Simulation summary

| Formula | Symmetry | System | Theory | Remark | Result | expt. |
|---|---|---|---|---|---|---|
| cubic perovskite ZrPbO3 | - | started as Pm-3m | PBE | - | calculated band gap 2.42 eV | - |
| ZnMg3S4 | Pm-3m | -0.75% biaxial strain in the (001) plane | PET-OMAD-S+D3(BJ) (machine-learned potential) | without LO-TO splitting | highest zone-center phonon frequency 351 cm⁻¹ | - |
| 3C-AlN | - | - | SevenNet-0 (machine-learned potential) | - | volume 10.6 Å³ per atom | AlN (P63mc): volume 10.43 Å³/atom (diffraction) |
| Pd3P2S8 | P-3m1 | -1.5% biaxial strain in the (0001) plane, other dimensions held | r2SCAN | - | hole mass (harmonic mean over directions) 1.131 m_e | - |
| AlPO4 | P21 | - | PBE | - | shortest distance from Al to its first shell of neighbours 1.743 Å; longest distance from Al to its first shell of neighbours 1.757 Å | - |
| VMoSe4 | P-6m2 | -2.25% biaxial strain in the (0001) plane | rev-vdW-DF2 | - | largest spin moment on one atom 0.672 μB; energy relative to the unstrained cell 13.32 meV/atom; mean in-plane stress, positive in tension -4.710 GPa | - |
| SnCrCu2S4 | I-42m | - | MACE-MPA-0 (machine-learned potential) | doubtful: it relaxed to a cell whose proportions differ from the given one's by over 8% | shear modulus (Hill average) 11.41 GPa; Young's modulus (Hill average) 32.22 GPa; elastic constant C11 71.78 GPa; elastic constant C12 57.16 GPa; elastic constant C13 55.13 GPa; elastic constant C33 69.59 GPa | - |
| MnPt | P4/mmm | +1% biaxial strain in the (001) plane | RPBE | doubtful: the run may have ended in a false, metastable or unconverged electronic or spin state | density of states within about 0.4 eV of the Fermi level 0.521 states/eV per atom; largest spin moment on one atom 3.475 μB | unstrained MnPt (P4/mmm): ordered moment 4.3 μB (for Mn, atomically ordered) |